Calculated properties

Within MACE-MPA-0 (machine-learned potential), Ti8Si5Ge3 in Pm (+1% biaxial strain in the (001) plane) is found to have a cell volume per atom of 15.2 Å^3/atom.
Within DFT (LDA), a two-dimensional structure of MoReSe3S (uniaxial ε = +2.4% along the shortest lattice translation) is found to have a density of states within about 0.2 eV of the Fermi energy of 0.543 states/eV per atom.
Within DFT-PBE, SnPbSeTe in P4/mmm (+1.5% uniaxial strain along [001]) is found to have a calculated band gap of 0.00 eV.
A two-dimensional structure of ordered W0.5Mo0.5Te2 was studied in HSEsol (remark: doubtful: this k-mesh is coarse for a metal), where its WF equals 4.69 eV.
Within DFT-PBE, Pb6SnSe7 in I4/mmm, No. 139 (-2% uniaxial strain parallel to [001]) is found to have a total energy per atom referenced to zero strain of 4.653 meV/atom and a uniaxial stress (tension positive) of -2.604 GPa.
PdMn in Pm-3m (on the lattice of HgMn) was studied in DFT-PBE, where its net magnetization equals 0.00 μB per atom.
Au2ZnSnS4 in I-42m, No. 121 was studied in BLYP (remark: doubtful: it includes the strain energy of another functional's geometry), where its formation energy from the elements equals -0.22 eV per atom.
Zn2Pb in Fd-3m, No. 227 was studied in DFT (r2SCAN) (remark: doubtful: it includes the strain energy of another functional's geometry), where its formation energy from the elements equals 0.17 eV per atom.
Ce3ZrO8 in C2/c, No. 15 (+1.2% equibiaxial strain in (010)) was studied in DFT-PBEsol, where its calculated min. direct gap equals 1.939 eV.
NbMo3As4 in Pm, No. 6 (+0.5% equibiaxial strain in (001)) was studied in DFT-PBEsol, where its a-axis lattice constant equals 6.017 Å, its b-axis length equals 3.395 Å, its c equals 6.399 Å, its calculated density equals 8.645 g cm⁻³, its mean nearest-neighbour (NN) spacing equals 2.532 Å and its d_min(As–first shell) equals 2.502 Å.
wurtzite InN (+0.75% equibiaxial strain in (0001)) was studied in DFT-PBEsol (remark: without LO-TO splitting), where its maximum zone-center phonon frequency (no LO-TO splitting) equals 553 1/cm. Measurements on InN (F-43m) find a highest zone-centre phonon of 457 cm⁻¹ (film, Raman scattering).
LuVO4 in P21, No. 4 was studied in WC (remark: doubtful: it includes the strain energy of another functional's geometry), where its formation energy from the elements equals -2.79 eV per atom.